Formula & Space group & System & Method & Remark & Result & experimental value \\
\hline
monoclinic AuHgPbSb2 & Cm & - & GGA-PBEsol & - & formation energy from the elements 0.0 eV atom⁻¹ & - \\
trigonal GaBBi2 & P3m1 & - & GGA-PBE & - & unit cell dimension a 4.188 Å; lattice constant c 7.101 Å; calculated density 7.676 g/cc; mean nearest-neighbour distance 2.509 Å; minimum first-shell distance around Ga 2.689 Å; longest Ga bond length in the first coordination shell 2.780 Å & - \\
BN & P-6m2 & - & r²SCAN+rVV10 & - & V/N 9 Å3/atom & BN (F-43m): volume 5.91 Å³/atom (diffraction) \\
monoclinic TaVMoO8 & Cm & uniaxial strain ∥ [001]: +1% & GGA-PBEsol & - & V/N 13 Å3/atom & - \\
MgZnO2 & Pmc21 & -1.6% uniaxial strain along [100] & rigid-ion Morse (force field) & without LO-TO splitting & ω_max(Γ) 646 cm^-1 & - \\
trigonal Si7C & P3m1 & uniaxial strain ∥ [11-20]: -0.8% & GGA-PBE & - & mean lateral strain ε_lat 0.180 % & - \\
In8SeSTe6 & Cmm2 & at 1.5 GPa & r²SCAN+rVV10 & - & calculated band gap 0.0 eV & - \\
hexagonal Li2AgP & P6_3/mmc & at 4.5 GPa & GGA-PBEsol & - & electronic density of states near the Fermi level (within about 0.2 eV) 0.076 states/eV per atom & - \\
orthorhombic W2TiIrO8 & Cmm2 & - & PET-OMat-S (machine-learned potential) & doubtful: it relaxed to a cell whose proportions differ from the given one's by over 8% & lowest optical-branch frequency at the BZ center (negative for an imaginary mode) 131.9 cm^-1 & - \\
rhombohedral ordered AlP0.5As0.5 & R3m & - & LDA & - & electron band mass 0.32 m_e & - \\
Co & Fm-3m & - & GGA-PBE & - & compression modulus 204 GPa & bulk modulus 182 GPa (300 K) \\
trigonal ordered MgS0.5Te0.5 & P3m1 & biaxially strained by +2% in the (11-20) plane & PBE+D3(BJ) & - & lowest optical-branch frequency at the BZ center (negative for an imaginary mode) 58.59 cm^-1 & - \\
rhombohedral Nb4VC5 & R-3m & - & PET-MAD-S 1.6 (machine-learned potential) & - & V/N 11 Å3/atom & - \\
trigonal TiMoS2Se2 & P3m1 & - & GGA-PBEsol & - & calculated band gap 0.0 eV & - \\
hexagonal Mo3AlC2 & P6_3/mmc & - & GGA-PBEsol & - & V/N 12 Å3/atom & - \\
trigonal PtNi3Cu2Al4 & P3m1 & - & EAM (force field) & - & V/N 15 Å3/atom & - \\
trigonal GeSi3C3Sn & P3m1 & - & MACE-MPA-0 (machine-learned potential) & doubtful: it relaxed to a cell whose proportions differ from the given one's by over 8%; without LO-TO splitting & ω_max(Γ) 766 cm^-1 & - \\
monoclinic ordered WS1.75Se0.25 & Pm & uniaxial strain ∥ [010]: -1% & rev-vdW-DF2 & doubtful & electron band mass 0.56 m_e & - \\
rhombohedral RhPt & R-3m & biaxially strained by -1.6% in the (0001) plane & GGA-PBE & - & V/N 15 Å3/atom & - \\
zinc-blende ZnS & F-43m & - & GGA-PBEsol & - & V/N 19 Å3/atom & volume 20.51 Å³/atom (diffraction) \\
orthorhombic Pb2Si2CGe3 & Amm2 & - & GGA-PBE & - & V/N 24 Å3/atom & - \\
ZrS2 & - & sheet & LDA & - & lowest optical-branch frequency at the BZ center (negative for an imaginary mode) 163.9 cm^-1 & - \\
rhombohedral CaHfO2F2 & R3m & ε = -2.4% along [11-20], all other strain components zero & GGA-PBE & - & calculated band gap 5.6 eV & - \\
Sn4S5Se3 & R3m & - & PET-OMAD-S (machine-learned potential) & - & elastic stiffness coefficient c44 22.37 GPa; Poisson's ratio (Voigt–Reuss–Hill average) 0.223; polycrystalline longitudinal elastic wave velocity v_l 3.809 km s⁻¹; v_t (polycrystal) 2.274 km s⁻¹; Θ_D (elastic) 259.3 K & - \\